DFT results

PBEsol predicts that Al5InN6 (C2/m) has a computed smallest direct gap of 3.288 eV.

HSE06@PBE predicts that the α-GeTe(11-20) surface (10.4 Å thick) has a computed smallest direct gap of 0.951 eV.

PBE gives NaBiSSe (R3m) a computed smallest direct gap of 1.480 eV.

HSE06@PBE gives a film, in (110) orientation, of PbSnTe2 (approximately 10 Å thick, {100} in cubic notation) a computed smallest direct gap of 0.495 eV.

HSE06@PBE predicts that an isolated sheet of alpha-PbO (P4/nmm) (1L) has a computed smallest direct gap of 3.633 eV. Experiment gives bulk PbO (P4/nmm) a smallest direct gap of 2.84 eV (300 K, optical absorption).

PBE gives the (100) surface of CdHgS2 (Pmn21) (12.7 Å film) a computed smallest direct gap of 1.066 eV.

HSEsol gives SnSb2Te4 (R-3m) (remark: doubtful: the step to a band edge, which was taken from another method's bands, may not hold here) a computed smallest direct gap of 0.216 eV.

PBE gives the SiSn(001) surface (Pmma) (H-capped slab of thickness 18.3 Å) (remark: doubtful: the gap is so narrow that the bands may be crossed or inverted) a computed smallest direct gap of 0.033 eV.

PBE0@PBE gives an isolated sheet of BiSbSeTe2 (R3m) (3-layer stack) a computed smallest direct gap of 0.952 eV.

AM05 gives the (010) surface of HfSnS4 (Pc) (18.9 Å film) a computed smallest direct gap of 0.497 eV.

r2SCAN+rVV10 predicts that a (110)-oriented surface of gray tin (Sn) (H-capped slab of thickness 4.7 Å) has a computed smallest direct gap of 1.705 eV. Measurements on bulk Sn (Fd-3m) find a band gap of 0 eV (at an unstated temperature).

PBE+D3(BJ) gives an isolated sheet of CdGeI6 (P312) (2-layer stack) (remark: doubtful: the gap is so narrow that the bands may be crossed or inverted) a computed smallest direct gap of 0.157 eV.

PBE0@PBE gives SnGeO4 (P-421m) a computed smallest direct gap of 3.522 eV.

PBE0@PBE predicts that Pb6S3SeTe2 (P2/m) has a computed smallest direct gap of 1.161 eV.

PBE+D3(BJ) predicts that ZrNCl (R-3m) has a computed smallest direct gap of 2.140 eV. Experimentally, it has a smallest direct gap of 3.4 eV (at an unstated temperature, by optical absorption).

HSE06@PBE gives the gamma-TaNO(100) surface (18.6 Å thick) a computed smallest direct gap of 3.766 eV. Measurements on bulk TaNO (C2/m) find a smallest direct gap of 2.59 eV (powder, optical).